[LDA] LaBS3 in C2/m, #12, Al at the B position (Al_B), on 1 of 8 sublattice sites: calculated maximum gap around the Fermi energy = 1.766 eV, calculated E_LUMO − E_HOMO = 1.766 eV; vs experiment: undoped LaBS3 (Pna21): band gap = 3.18 eV
[PBEsol] BiScSb2Se6, 2D sheet (remark: doubtful): electron affinity (EA) = 4.5 eV
[PBEsol] La3PdSn3Ge2 in P31m, neutral Pd-on-Ge antisite, 27-atom cell: density of states within about 0.4 eV of the Fermi energy = 0.580 states/eV per atom
[HSEsol] CoFeSb4(110) surface in P2/m, #10, 8.4 Å slab: density of states within about 0.2 eV of the Fermi energy = 0.075 states/eV per atom, degree of spin polarisation around E_F = 98.80 %, maximum atom-resolved spin moment = 2.639 μ_B
[PBEsol] Hf2Au3 in P4/nmm: density of states within about 0.2 eV of the Fermi energy = 0.356 states/eV per atom, G_VRH = 63.80 GPa, Young's modulus E in the Hill approximation = 170.0 GPa, stiffness matrix element C11 = 206.5 GPa, stiffness matrix element C12 = 162.4 GPa, stiffness matrix element C13 = 127.8 GPa
[PBEsol] Al3Zr5(101) surface in I4/mcm, #140, 9.6 Å slab: work function Φ = 3.8 eV; vs experiment: Al3Zr5 (phase not stated): work function = 3 eV (1550 K, approximate)
[r2SCAN] CaMgP in I4/mmm, (100) surface, 4.1 Å film: electron affinity (EA) = 2.5 eV
[r2SCAN] Ni4CoFe3 in R3m, #160 (remark: doubtful): formation energy per atom = 0.0 eV per atom
[LAK] AuCaAs in P31m, #157, neutral vacant Au site (Va_Au), 27-site supercell, all Δμ = 0 relative to the elemental phases (remark: doubtful: it includes the strain energy of another functional's geometry): defect formation energy = 0.2 eV
[RS-DDH] MoNb2O8 in P1, #1, Zr at the Nb position (Zr_Nb) (site 2 of 2), on 1 of 6 sublattice sites (remark: doubtful): total magnetic moment per cell = 0.500 μ_B, maximum atom-resolved spin moment = 0.212 μ_B
[optPBE-vdW] CuPdO2 in R-3m, #166: density of states within about 0.4 eV of the Fermi energy = 0.775 states/eV per atom
[HSE06] CrSrF5 in C2/c, #15: calculated maximum gap around the Fermi energy = 4.541 eV, calculated E_LUMO − E_HOMO = 4.541 eV, maximum atom-resolved spin moment = 2.549 μ_B